FeRu2(CO)6Cl6·8H2O (P-1): theory against experiment

### Volume
| source | value | notes |
|---|---|---|
| r2SCAN+U+rVV10 | 12.58 Å³/atom | calculated |
| experiment | 13.17 Å³/atom | 150 K, diffraction |
| experiment | 13.11 Å³/atom | 100 K, diffraction |